We ran LDA on Ni2 Pd1 Si4 Zr1 (space group Pm) and found that its calculated band-gap energy is 0.00 eV.
When Ag1 Au1 Pb1 Pd1 (space group R3̄m) (at 5 GPa) is calculated with PBE, the DOS within ~0.2 eV of E_F is 0.325 states/eV per atom.
When Si2 Ta1 Zr1 (space group Pmmm) is calculated with PBEsol, the DOS within ~0.2 eV of E_F is 0.534 states/eV per atom.
We ran HSE06@PBE on ordered Hg₀.₂Zn₀.₈Te (space group I4̄) and found that its calculated band-gap energy is 1.58 eV.
When InGaAs2 (space group P3m1) is calculated with PET-MAD-S 1.6 (machine-learned potential), the bulk modulus is 58 GPa.
When CdBe2N2 (space group P-3m1) (on the lattice of MgBe2N2) is calculated with PBEsol, the mean distance to the closest neighbouring atom is 1.769 angstrom and the ⟨d_NN⟩ (Cd site, 6-fold coordination) is 2.278 angstrom.
We ran PBE+U on Ni2Ga2O5 (space group P63/mmc) and found that its E_form is -1.48 eV/atom.
When GeSi11 (space group P3m1) (on the lattice of SnSi11) is calculated with PBEsol, the calculated E_g (direct) is 1.194 eV.
When As2 Co1 Fe1 (space group Pmn2₁) (+2.4% biaxial strain in the (001) plane, other dimensions held) is calculated with PET-OMAD-S (machine-learned potential), the strain energy E_s is 18.45 meV per atom and the half-trace of the in-plane stress tensor (compression negative) is 9.004 GPa.
When S2 Te1 Zn3 (space group I4̄m2) is calculated with LDA, the calculated band-gap energy is 1.34 eV.
When hexagonal mercury monoxide (+1.5% uniaxial strain along [1-100], other dimensions held) is calculated with PBE+D3(BJ), the strain energy E_s is 0.410 meV per atom and the uniaxial stress (tension positive) is 0.702 GPa.
We ran PBEsol on GeSb2Se4 (space group R-3m) and found that its a is 3.868 angstrom, its c-axis length is 38.01 angstrom, its density is 6.392 g/cm³, its mean distance to the closest neighbouring atom is 2.754 angstrom, its shortest bond length from Sb to its first coordination sphere is 2.805 angstrom and its d_max from Sb to its first coordination shell is 2.805 angstrom.
We ran HSE06@PBE on SnGe2STe2 (space group Cm) (-1% uniaxial strain along [010]) and found that its calculated band-gap energy is 0.85 eV.
We ran PET-OMat-S (machine-learned potential) on AuGa2 (space group Fm-3m) and found that its Hill shear modulus is 18.32 GPa, its Hill-averaged Young's modulus is 51.14 GPa, its elastic stiffness coefficient c11 is 95.48 GPa, its elastic stiffness coefficient c12 is 75.13 GPa, its elastic stiffness coefficient c44 is 27.14 GPa and its Poisson's ratio (Hill) is 0.396.
We ran PBE0 on La2RuTiO6 (space group Fm-3m) (at 10 GPa) and found that its calculated E_g (direct) is 2.851 eV.
Measurements on SrF2 (Fm-3m) find a volume of 16.26 Å³/atom (diffraction). When fluorite-type strontium difluoride is calculated with LDA, the atomic volume is 15.2 Å³/atom.